- roquesite (copper indium sulfide), at 4.5 GPa: hybrid DFT (HSE06) calculated band gap 1.5 eV; vs observed: CuInS2 (chalcopyrite, I-42d) at ambient pressure: band gap = 1.43 eV
- C2Cl4N3P in Cmcm, at 8 GPa: HSE06+D3(BJ) calculated band gap 4.3 eV
- chalcopyrite magnesium silicon phosphide in I-42d, +0.5% uniaxial strain along [100]: DD-PBE0 calculated band gap 1.9 eV; vs observed: unstrained MgSiP2 (chalcopyrite, I-42d): band gap = 2.03 eV
- BaSnZrTiO6 in P4mm, -0.75% biaxial strain in the (001) plane: TASK calculated band gap 1.8 eV
- C3H9In in P42/n: DD-r²SCANH+SOC calculated band gap 6.2 eV
- Pb4SSe2Te in P4/mmm: DFT (r2SCAN) calculated band gap 0.4 eV
- Mg4MnCd3S4Te4 in Cm, +1.5% uniaxial strain along [010]: TPSSh calculated band gap 2.1 eV
- C34H54Te2 in P-1: HSE06+D3 calculated band gap 2.7 eV
- 1T-titanium diselenide in P-3m1: DFT (LDA) calculated band gap 0.0 eV; vs observed: band gap = 0.08 eV (1T, normal state (1x1x1), 300 K, ARPES)
- CsNaOsO4 in I-4, +2% uniaxial strain along [001], other dimensions held: DFT-PBEsol calculated band gap 1.1 eV
- MgSnBi2 in I-42d, at 6 GPa: mBEEF calculated band gap 0.0 eV
- FeTi2Ge2 in P4/mbm: DFT (LDA) calculated band gap 0.0 eV
- KHfCl3 in P63/mmc: r²SCAN+SOC calculated band gap 0.0 eV
- NbI5 in P-1, at 4 GPa: HSE06+D3(BJ) calculated band gap 0.9 eV; vs observed: NbI5 (phase not stated) at ambient pressure: band gap = 1.0 eV
- YSc2Ga2N5 in I4/mmm, on the lattice of YSc2In2N5: DFT (r2SCAN) calculated band gap 0.0 eV
- BaSrIn2Sb2 in P-3m1, on the lattice of BaSrAg2Sb2: DFT (r2SCAN) calculated band gap 0.0 eV
- La2NTeF in C2/m: hybrid DFT (HSE06) calculated band gap 2.3 eV
- BaSn2O3 in C2/c, at 2 GPa: DD-RSH-CAM calculated band gap 1.9 eV
- SrBiFeNbO6 in R3: DFT (r2SCAN) calculated band gap 0.6 eV
- Mg2SnGeO6 in C2/m: PBE0 calculated band gap 5.0 eV
- Ta5Cr4 in I4/mmm: OFR2 calculated band gap 0.0 eV
- NaLiSc2S4 in P3m1, -4.5% biaxial strain in the (0001) plane: MS2 calculated band gap 1.5 eV
- Ga4B3P7 in R3, on the lattice of Ga4B3As7: hybrid DFT (HSE06) calculated band gap 2.1 eV
- Al3SiCP2N in Pm, Pm order with 62% unlike pairs: hybrid DFT (HSE06) calculated band gap 1.2 eV
- Ag2ZnGa2S5 in Cm: TASK calculated band gap 1.7 eV
- Hf3SSe2Te3 in P3m1, +1.6% biaxial strain in the (0001) plane: r²SCAN+rVV10 calculated band gap 0.0 eV
- kesterite-type copper zinc silicon sulfide, on the lattice of Cu2ZnGeS4: HSE12s calculated band gap 3.2 eV; vs observed: unstrained Cu2ZnSiS4 (orthorhombic, wurtzite-derived, Pmn21): band gap = 3.04 eV
- BaAg2GeS3Se in P21: hybrid DFT (HSE06) calculated band gap 1.6 eV
- NbSn2S6 in C2/m, +1.5% uniaxial strain along [001]: HSE06+D3(BJ) calculated band gap 0.0 eV
- Co2Pt7 in P-31m: r²SCAN+rVV10 calculated band gap 0.0 eV
- Mo2As3 in C2/m, -2% uniaxial strain along [001]: DFT-PBEsol calculated band gap 0.0 eV
- Ni3Pd3InSn in Pm, +2% biaxial strain in the (010) plane, other dimensions held: DFT (r2SCAN) calculated band gap 0.0 eV